Simulation summary

Formula; Space group; measured; Functional; Bulk modulus [GPa]
TbVO4; I41/amd; bulk modulus 122 GPa (zircon, powder, 300 K, high-pressure synchrotron XRD); revTPSS; 133
clinopyroxene CaFeSi2O6; -; bulk modulus 118 GPa (single crystal, single-crystal X-ray P-V data to 9.97 GPa); GGA-PBEsol; 118
rock-salt SrTe; Fm-3m; bulk modulus 40 GPa; vdW-DF3-opt2; 36
dimorphite (As4S3); -; bulk modulus 17 GPa (β, 298 K, isothermal); revPBE+D3; 17
Ti2GeC MAX phase; -; bulk modulus 211 GPa (MAX phase); r²SCAN; 167
fluorite CdF2; -; bulk modulus 106 GPa; revTPSS; 102
beryl (Be3Al2Si6O18); -; bulk modulus 181 GPa (beryl, 298 K, adiabatic, isotropic average); GGA-PBE; 169
triclinic CuWO4; P-1; bulk modulus 139 GPa; rVV10, Reuss's bound, as under hydrostatic pressure; 83